Calculated properties

crystal & space group & case & theory & remark & result & observed \\
\hline
Li4 Nb1 O4 & I4/m & - & DFT (PBEsol) & doubtful & density of states within about 0.2 eV of the Fermi level 0.028 states/eV per atom & - \\
titanium monosilicide & Cmmm & - & DFT (PBEsol) & - & density of states within about 0.2 eV of the Fermi level 0.539 states/eV per atom; mean Fermi velocity 4.411 10⁵ m/s; shear modulus (Hill average) 60.00 GPa; Young's modulus (Hill average) 158.1 GPa; Poisson's ratio (Hill average) 0.317; longitudinal speed of sound in a polycrystal 7.080 km/s & TiSi (Pnma): Young's modulus = 255 GPa (polycrystal, nanoindentation at 50 mN) \\
Ag1 Au2 & Immm & -1.5% biaxial strain in the (001) plane & revPBE & - & density of states within about 0.2 eV of the Fermi level 0.262 states/eV per atom; mean Fermi velocity 12.30 10⁵ m/s & - \\
In1 Sc2 & P6$_{3}$/mmc & -2.4% biaxial strain in the (10-10) plane & r2SCAN meta-GGA & - & density of states within about 0.2 eV of the Fermi level 1.253 states/eV per atom; energy relative to the unstrained cell 11.25 meV/atom; mean in-plane stress, positive in tension -3.389 GPa & - \\
AlCu & P-1 & - & DFT (PBE) & - & density of states within about 0.2 eV of the Fermi level 0.223 states/eV per atom & - \\
tungsten monophosphide & P$\bar{6}$m2 & -1% uniaxial strain along [11-20] & rVV10 & - & density of states within about 0.2 eV of the Fermi level 0.409 states/eV per atom; mean Fermi velocity 6.425 10⁵ m/s; energy relative to the unstrained cell 1.295 meV/atom; uniaxial stress, positive in tension -2.780 GPa & - \\
columbium & - & - & WC & - & density of states within about 0.2 eV of the Fermi level 1.505 states/eV per atom; mean Fermi velocity 5.641 10⁵ m/s; Drude plasma energy (mean over directions) 9.368 eV; resistivity times mean free path, ρλ (mean over directions) 3.854 10⁻¹⁶ Ω m² & plasma energy = 7.21 eV (from infrared Drude fit, optical), product of resistivity and mean free path = 3.7 10⁻¹⁶ Ω m² (the empirical constant of Goodman and Kuhn) \\
S3 Se3 Sn2 V1 & P3m1 & - & vdW-DF-cx & - & density of states within about 0.2 eV of the Fermi level 0.262 states/eV per atom; spin polarisation near the Fermi level 76.03 %; largest spin moment on one atom 1.358 μB & - \\
YInNi2O6 & R3 & on the lattice of BiInNi2O6 & DFT (PBEsol) & - & density of states within about 0.2 eV of the Fermi level 0.354 states/eV per atom; spin polarisation near the Fermi level -12.28 %; largest spin moment on one atom 0.581 μB & - \\
ruthenium monosilicide & Fm$\bar{3}$m & - & SCAN & doubtful & density of states within about 0.2 eV of the Fermi level 0.315 states/eV per atom & - \\
O6 Pb2 Ta1 Ti1 & Fm$\bar{3}$m & - & r2SCAN meta-GGA & - & density of states within about 0.2 eV of the Fermi level 0.298 states/eV per atom & - \\
L12 PtNi3 & Pm-3m & on the lattice of PtCu3 & DFT (PBEsol) & - & density of states within about 0.2 eV of the Fermi level 1.723 states/eV per atom; mean Fermi velocity 2.441 10⁵ m/s; spin polarisation near the Fermi level -72.79 %; largest spin moment on one atom 0.799 μB & - \\
ReMoS2Te2 & P3m1 & +1.6% biaxial strain in the (0001) plane, other dimensions held & DFT-LDA & - & density of states within about 0.2 eV of the Fermi level 0.486 states/eV per atom & - \\
N5 Nb4 Ta1 & Cm & -3% uniaxial strain along [001] & DFT (PBEsol) & - & density of states within about 0.2 eV of the Fermi level 0.115 states/eV per atom; energy relative to the unstrained cell 20.66 meV/atom; uniaxial stress, positive in tension -20.66 GPa & - \\
Hf1 N3 Ti2 & P$\bar{3}$m1 & -1.5% uniaxial strain along [0001], other dimensions held & DFT (PBEsol) & - & density of states within about 0.2 eV of the Fermi level 0.340 states/eV per atom; energy relative to the unstrained cell 3.632 meV/atom; uniaxial stress, positive in tension -7.604 GPa & - \\
antiperovskite ZnCo$_{3}$C & - & on the lattice of MgCo3C & DFT (PBE) & - & density of states within about 0.2 eV of the Fermi level 0.765 states/eV per atom; spin polarisation near the Fermi level -58.52 %; largest spin moment on one atom 0.409 μB; Drude plasma energy (mean over directions) 2.864 eV; resistivity times mean free path, ρλ (mean over directions) 14.29 10⁻¹⁶ Ω m² & - \\
Co3 Ir1 & Cmc2$_{1}$ & +1.6% biaxial strain in the (001) plane, other dimensions held & DFT (PBE) & - & density of states within about 0.2 eV of the Fermi level 1.096 states/eV per atom; spin polarisation near the Fermi level -31.66 %; largest spin moment on one atom 1.793 μB; mean in-plane stress, positive in tension 7.842 GPa & - \\
Cd4 O5 Zn1 & I4/m & - & DFT (PBEsol) & doubtful & density of states within about 0.2 eV of the Fermi level 0.043 states/eV per atom & - \\
FeSb & P63/mmc & - & r2SCAN meta-GGA & - & density of states within about 0.2 eV of the Fermi level 1.256 states/eV per atom; mean Fermi velocity 2.487 10⁵ m/s; spin polarisation near the Fermi level -63.77 %; largest spin moment on one atom 2.514 μB & - \\
Co1 Ni1 O4 Pd2 & P2/m & - & DFT-LDA & - & density of states within about 0.2 eV of the Fermi level 0.619 states/eV per atom; spin polarisation near the Fermi level 22.78 %; largest spin moment on one atom 0.319 μB & - \\
Hf3TiAl2C2 & P3m1 & +1.5% biaxial strain in the (10-10) plane, other dimensions held & vdW-DF-C09 & - & density of states within about 0.2 eV of the Fermi level 0.321 states/eV per atom & - \\
Nb1 P2 Ta1 & P$\bar{6}$m2 & at 16 GPa & r²SCAN+rVV10 & - & density of states within about 0.2 eV of the Fermi level 0.139 states/eV per atom & - \\
C1 Ge7 & P3m1 & - & GFN1-xTB (tight binding) & - & density of states within about 0.2 eV of the Fermi level 0.130 states/eV per atom; elastic constant C11 109.2 GPa; elastic constant C12 100.7 GPa; elastic constant C13 58.08 GPa; elastic constant C33 158.6 GPa; elastic constant C44 24.06 GPa & - \\
Al1 As2 Nb1 & P3m1 & at 12 GPa & DFT (PBEsol) & doubtful: the k-mesh, or the interpolation on it, may be too coarse & density of states within about 0.2 eV of the Fermi level 0.807 states/eV per atom; mean Fermi velocity 3.743 10⁵ m/s & - \\
half-Heusler NiMnSb & F$\bar{4}$3m & - & DFT-LDA & - & density of states within about 0.2 eV of the Fermi level 0.266 states/eV per atom; mean Fermi velocity 7.583 10⁵ m/s; spin polarisation near the Fermi level 82.44 %; largest spin moment on one atom 3.530 μB & ordered moment = 3.85 μB (for Mn, XMCD sum rules) \\
Ag5 Ti3 & P4/mmm & - & r²SCAN+rVV10 & - & density of states within about 0.2 eV of the Fermi level 0.539 states/eV per atom; spin polarisation near the Fermi level 5.86 %; largest spin moment on one atom 0.816 μB & - \\
lanthanum iron oxide & R$\bar{3}$c & started as R3c & DFT (PBEsol) & - & density of states within about 0.2 eV of the Fermi level 0.492 states/eV per atom; spin polarisation near the Fermi level -64.24 %; largest spin moment on one atom 2.534 μB; energy relative to the R-3c structure 0.02 meV/atom & LaFeO3 (orthorhombic perovskite, Pnma): ordered moment = 3.9 μB (for Fe) \\
Mo1 S1 Se3 Ta1 & P3m1 & +1% biaxial strain in the (0001) plane, other dimensions held & DFT (PBE) & - & density of states within about 0.2 eV of the Fermi level 0.440 states/eV per atom & - \\
Ge2 Ni3 Pd1 Si2 & Pm & - & DFT (PBEsol) & - & density of states within about 0.2 eV of the Fermi level 0.313 states/eV per atom & - \\
Ir1 Ru4 & P$\bar{3}$m1 & -0.5% uniaxial strain along [0001] & DFT-LDA & - & density of states within about 0.2 eV of the Fermi level 0.825 states/eV per atom & - \\
Co3 Fe5 Ni1 Pt1 & Amm2 & +2% biaxial strain in the (001) plane & DFT (PBE) & - & density of states within about 0.2 eV of the Fermi level 0.937 states/eV per atom; spin polarisation near the Fermi level -56.71 %; largest spin moment on one atom 2.770 μB & - \\
CrRu2Si & Fm-3m & - & r2SCAN meta-GGA & not the ground state; doubtful & density of states within about 0.2 eV of the Fermi level 0.057 states/eV per atom; spin polarisation near the Fermi level 53.01 % & - \\